Simulation summary

At the DFT (PBE) level, triclinic FeLiF₃ [#2] shows a magnetic moment of 0.00 μ_B/atom.
According to r²SCAN+rVV10, rhombohedral BiAc₂Sb [#166] has a density ρ of 8.22 g/cm³, a decomposition energy (negative if stable) of 1 meV atom⁻¹, an atomisation energy per atom of 4.65 eV per atom and an electronic density of states at the Fermi level N(E_F) of 0.03 per eV per atom.
According to DFT (r2SCAN), Cs4GeSi3 [Cc] has a density ρ of 3.57 g/cm³, a decomposition energy (negative if stable) of 14 meV atom⁻¹ and an atomisation energy per atom of 2.77 eV per atom.
At the r²SCANh level, tetragonal SrLiN [#131] shows a theoretical VBM–CBM gap of 1.18 eV.
According to DFT (PBE), Na3Mn2GeP [P4mm] has a maximum local moment m_max of 3.42 Bohr magnetons, a saturation magnetization of 0.00 T, a magnitude of the spin polarization at the Fermi level of 0.0 % and an energy gain of the FM state over the most stable alternative spin configuration of -156 meV per magnetic atom.
At the r²SCAN+rVV10 level, Rb2GeBr6 [P-3m1] shows a magnetic moment of 0.00 μ_B/atom.
According to hybrid DFT (HSE06), Mn2ZnAs2 [Cm] has a theoretical min. direct gap of 1.11 eV.
According to DFT (r2SCAN), tetragonal Ga₆Zn₄Ag₂Sr₃ [#139] has an E_f of -0.38 eV per atom.
According to DFT (r2SCAN), Cs3CuO3 [P-62m] has an E_f of -1.12 eV per atom.
According to hybrid DFT (HSE06), monoclinic AuNa₃K₂O₄ [#12] has a theoretical VBM–CBM gap of 3.32 eV.
At the DFT (r2SCAN) level, orthorhombic Mn₆Na₅Sb₄As₂ [#35] shows an atomic volume of 24.3 A^3/atom.
At the DFT (PBE) level, triclinic BeLiBO₃ [#2] shows an atomic volume of 8.7 A^3/atom. Experiment gives BeLiBO3 (P-1) a volume of 8.54 Å³/atom (293 K, diffraction).
At the hybrid DFT (HSE06) level, hexagonal ZnNaAs [#187] shows a magnetic moment of 0.00 μ_B/atom.
According to r²SCAN+rVV10, tetragonal BeHf₅Te₂ [#140] (without spin polarization) has an atomic volume of 19.7 A^3/atom.
According to DFT (r2SCAN), tetragonal PtNiFe₂ [#123] has a maximum local moment m_max of 3.13 Bohr magnetons, a saturation magnetization of 1.64 T, a magnitude of the spin polarization at the Fermi level of 51 % and an energy gain of the FM state over the most stable alternative spin configuration of 102.2 meV per magnetic atom. In experiments on PtNiFe2 (L1_0, P4/mmm), the saturation magnetisation is 1.66 T (film on MgO, nominal 25 at.% Ni, SQUID magnetometry).
At the DFT (r2SCAN) level, triclinic K₂Si₄S₉ [#1] shows an atomic volume of 23.9 A^3/atom.
According to DFT (PBE), anti-post-perovskite V₃PN has a density ρ of 5.90 g/cm³, a decomposition energy (negative if stable) of 5 meV atom⁻¹, an atomisation energy per atom of 5.94 eV per atom and an electronic density of states at the Fermi level N(E_F) of 0.78 per eV per atom.
At the DFT (r2SCAN) level, Ba2TaO3(BO3) [P21] shows an atomic volume of 14.9 A^3/atom.
At the hybrid DFT (HSE06) level, orthorhombic CuLi₂P [#63] shows a magnetic moment of 0.00 μ_B/atom.
At the DFT (PBE) level, trigonal PtNiF₆ [#163] shows a maximum local moment m_max of 1.60 Bohr magnetons, a saturation magnetization of 0.00 T and an energy gain of the FM state over the most stable alternative spin configuration of -13 meV per magnetic atom. Measurements on PtNiF6 (phase not stated) find a saturation moment per atom of 0.138 μB (4.2 K).
At the r²SCAN+U level, Ra2BiCoO6 [C2/m] shows a magnetic moment of 0.00 μ_B/atom.
According to r²SCAN+rVV10, cubic MgLu₂Se₄ [#227] has a magnetic moment of 0.00 μ_B/atom.
According to r²SCAN+U, trigonal V₂Fe₂Cs₂O₉ [#164] has an atomic volume of 17.3 A^3/atom.
According to DFT (r2SCAN), orthorhombic ScZnRbF₆ [#51] has an atomic volume of 15.1 A^3/atom.